{"formula": "Sr2Zn4AlInSi2", "sg": "C2", "xc": "r²SCAN", "formation energy [eV/atom]": -0.35}
{"formula": "Zr6FeIn2", "sg": "P-62m", "xc": "GGA-PBEsol", "bulk modulus [GPa]": 106}
{"formula": "Sr2CuZn", "sg": "R3m", "case": "+3.6% [11-20] uniaxial strain", "xc": "HSE", "density of states within about 0.2 eV of the Fermi level [states/eV per atom]": 0.604, "mean Fermi velocity [10⁵ m/s]": 5.729}
{"formula": "Li2HfCl6 (lithium hexachlorohafnate)", "sg": "R-3", "xc": "rVV10", "lowest optical phonon at the zone centre (negative if imaginary) [cm⁻¹]": 82.66}
{"formula": "Be2ZnHgS4", "sg": "P-42m", "xc": "PET-OMat-S (machine-learned potential)", "lowest optical phonon at the zone centre (negative if imaginary) [cm⁻¹]": 63.97}
{"formula": "LaOsSi3", "sg": "I4mm", "xc": "PET-OMat-S (machine-learned potential)", "formation energy [eV/atom]": -0.65}
{"formula": "LiSrCuCl5F", "sg": "P1", "xc": "HSE", "calculated band gap [eV]": 1.38}
{"formula": "MgIr2Ga", "sg": "P4/mmm", "case": "+0.75% biaxial strain in the (100) plane", "xc": "AM05", "density of states within about 0.2 eV of the Fermi level [states/eV per atom]": 0.312, "mean Fermi velocity [10⁵ m/s]": 7.919}
{"formula": "NbV2CN2", "sg": "Amm2", "xc": "HISS+SOC", "density of states within about 0.2 eV of the Fermi level [states/eV per atom]": 0.356}
{"formula": "GeS (germanium(II) sulfide)", "sg": "P2_13", "lab value": "GeS (Pnma): volume = 20.48 Å³/atom (diffraction)", "xc": "HSE", "volume [Å³/atom]": 23.0}
{"formula": "CsKWO2F4", "sg": "Cm", "xc": "r²SCAN", "static dielectric constant": 8.4}
{"formula": "Ca2Pd2Li", "sg": "Immm", "xc": "GGA-PBEsol", "formation energy [eV/atom]": -0.57}
{"formula": "Sc2AgSn", "sg": "Fm-3m", "xc": "r²SCAN", "volume [Å³/atom]": 21.2}
{"formula": "CrGaV2O8", "sg": "C2/m", "xc": "GGA-PBEsol", "remark": "without LO-TO splitting", "highest zone-center phonon [cm-1]": 920}
{"formula": "ZrRuAl2", "sg": "Cmcm", "xc": "HSE", "calculated band gap [eV]": 0.00}
{"formula": "MgPbSnSe3", "sg": "P3m1", "xc": "r²SCAN", "volume [Å³/atom]": 25.8}